First-principles data

With Stillinger-Weber (force field), we obtain for Cd4Se2STe (Amm2) a bulk modulus of 52 GPa.
Calculations on Sb4As3Br3 (P-1) with PBE+D3 yield a density of states within about 0.4 eV of the Fermi level of 0.208 states/eV per atom.
With PBE, we obtain for MgBeO2 (Cm) a density of 2.870 g/cm³, a mean distance to the nearest neighbour of 1.747 Å, a lattice constant a of 10.85 Å, a lattice constant b of 3.011 Å, a lattice constant c of 5.285 Å and a β of the conventional cell of 118.9 °.
Calculations on magnesium titanium trioxide (C2/m) with MACE-MPA-0 (machine-learned potential) (remark: without LO-TO splitting) yield a top optical phonon of 813 cm-1. In the lab, MgTiO3 (R-3) shows a highest zone-centre phonon of 714 cm⁻¹ (powder, 293 K, Raman spectroscopy).
With PBEsol+D3(BJ), we obtain for Na2Bi2SeS3 (Imm2) (remark: doubtful: it includes the strain energy of another functional's geometry) an energy of mixing from NaBiS2 and NaBiSe2 in the I41/amd structure of 8.484 meV/atom.
With optB88-vdW, we obtain for a 2D form of GeBiSbTe4 (R3m) (number of layers: 2) (remark: doubtful: so small a gap may close between the k-points) a calculated band gap of 0.04 eV. When bulk GeBiSbTe4 (trigonal, R-3m) is measured, the band gap is 0.2 eV.
With PBEsol, we obtain for La_Zr in hafnium zirconate (Pban) (1-in-4 replacement) a lattice constant a of 5.150 Å, a lattice constant b of 5.221 Å, a lattice constant c of 5.129 Å, a mean distance from the doped site to its 8 nearest neighbours of 2.416 Å and a change in volume per atom of 4.995 %.
Calculations on ZnMgO2(11-20) (P-6m2) (slab thickness = 7.0 Å) with LDA yield an electron affinity of 3.29 eV.